HISS run on Mg2AgZn2Hg (C2/m) finished: volume per atom = 18.5 Å^3/atom
PBEsol run on GaAl3SbAs3 (R3m) finished: volume per atom = 24.2 Å^3/atom
OFR2 run on tetragonal ZrZnSn2 (P4/mmm) finished: volume per atom = 20.7 Å^3/atom
PBEsol run on orthorhombic InGa2Al2Sb5 (Imm2) finished: volume per atom = 30.0 Å^3/atom
r2SCAN run on orthorhombic RuAsP (Pmn21) finished: volume per atom = 15.7 Å^3/atom
rev-vdW-DF2 run on tetragonal ScInN2 (I41/amd) finished: volume per atom = 12.1 Å^3/atom
HSE06 run on BaGa2B2O7 (R32) finished: volume per atom = 15.7 Å^3/atom; vs experiment: BaGa2B2O7 (Cmcm): volume = 12.36 Å³/atom (diffraction)
PBEsol run on monoclinic Ga4SiO8 (C2/m) finished: volume per atom = 10.5 Å^3/atom
rev-vdW-DF2 run on delta-AuSn (P63/mmc), uniaxial strain ε = +1% along [0001] finished: volume per atom = 24.2 Å^3/atom; vs experiment: unstrained AuSn (P63/mmc): volume = 22.35 Å³/atom (diffraction)
PET-OMAD-S (machine-learned potential) run on orthorhombic LiHS (Ama2) finished: volume per atom = 15.1 Å^3/atom; vs experiment: volume = 15.90 Å³/atom (diffraction)
r2SCAN run on rhombohedral CsAuF6 (R-3m), -0.5% biaxial strain parallel to (0001) finished: volume per atom = 18.4 Å^3/atom
LDA run on orthorhombic TiS3 (Cmcm), +0.75% biaxial strain parallel to (010) finished: volume per atom = 17.7 Å^3/atom; vs experiment: unstrained TiS3 (P21/m): volume = 18.12 Å³/atom (293 K, diffraction)
vdW-DF-C09 run on orthorhombic Al3In5 (Amm2) finished: volume per atom = 23.1 Å^3/atom
MS-PBEl run on tetragonal VPd3Cu2 (P4/mmm) finished: volume per atom = 13.4 Å^3/atom
PBEsol run on tetragonal TiNb3V2Bi2 (I4mm) finished: volume per atom = 17.9 Å^3/atom
PBEsol run on CuAl2-type Zr2Ni finished: volume per atom = 17.7 Å^3/atom; vs experiment: volume = 18.47 Å³/atom (diffraction)
LDA run on orthorhombic FePb2 (Fmmm) finished: volume per atom = 20.2 Å^3/atom
WC run on GaAl2N3 (P3m1) finished: volume per atom = 11.0 Å^3/atom
PBEsol run on rhombohedral In3AlPAs3 (R3m), uniaxial strain ε = +3% along [1-100] finished: volume per atom = 26.4 Å^3/atom
LDA run on CdHg4S3Te2 (R3m) finished: volume per atom = 28.1 Å^3/atom
PBEsol run on V4SnB2Se (P-6m2) finished: volume per atom = 12.9 Å^3/atom
PBEsol run on orthorhombic Ta3NbRh4In2 (Amm2) finished: volume per atom = 16.6 Å^3/atom
HSE06 run on orthorhombic CaO3 (Aea2) finished: volume per atom = 12.3 Å^3/atom
mBEEF run on tetragonal BaHgSbH (P4/nmm) finished: volume per atom = 25.6 Å^3/atom